rev-vdW-DF2 run on Zr4SSeTe6 [P3m1], in the unit cell of Mo4SSeTe6 finished: nearest-neighbor distance averaged over all atoms = 2.778 Å, Zr-site bond length averaged over the 6 nearest neighbours = 2.809 Å
optB88-vdW run on Hf4ZrSe10 [P-3m1] (remark: doubtful: it includes the strain energy of another functional's geometry) finished: formation energy = -1.43 eV/atom
B3LYP run on ScAlN2 [C2/m], +0.8% biaxial strain in the (010) plane finished: calculated direct band gap = 3.330 eV
GLLB-SC run on Li6TeO6 [R-3], +3.6% biaxial strain in the (0001) plane, other dimensions held (remark: doubtful) finished: mh* (harmonic average over directions) = 6.569 m0
PBEsol run on In3Au2Pd [Cmmm], biaxially strained by -3% in the (100) plane finished: cell volume per atom = 20.4 Å3/atom
LDA (VWN) run on chromium sulfide bromide (CrSBr) [Pmmn], -1.6% [001] uniaxial strain finished: highest spin moment of any atom = 2.777 μ_B [observed: CrSBr (Pmmn): ordered moment = 3.09 μB (for Cr, at 1.8 K, by neutron diffraction, on a powder)]
PBE run on Zn6HgCdS8 [P3m1] finished: calculated direct band gap = 0.934 eV
SevenNet-l3i5 (machine-learned potential) run on Sc3TiO6 [P-62m] (remark: without LO-TO splitting) finished: highest optical phonon frequency at Γ = 600 cm-1
PET-MAD-S 1.6 (machine-learned potential) run on Pd2BaPSb [P4mm] finished: formation energy = -0.82 eV/atom
LDA run on rutile TiO2 [P42/mnm], -3% biaxial strain in the (100) plane finished: cell volume per atom = 9.9 Å3/atom [observed: unstrained TiO2 (P42/mnm): volume = 10.41 Å³/atom (diffraction)]
PBEsol run on ZnCuS2 [P3m1], biaxially strained by +2% in the (0001) plane finished: density of electronic states g(E) within roughly 0.2 eV on either side of the Fermi level = 0.483 states/eV per atom, Fermi velocity averaged over the Fermi surface = 3.855 10⁵ m/s, strain energy = 6.677 meV atom⁻¹, direction-averaged in-plane stress σip (positive for tension) = 2.891 GPa
GW (G0W0@PBE) run on ordered Mg0.5Zn0.5O [Pmn21], external pressure of 5 GPa finished: calculated VBM–CBM gap = 3.67 eV [observed: Mg0.5Zn0.5O (alloy, P63mc): band gap = 4.5 eV (film)]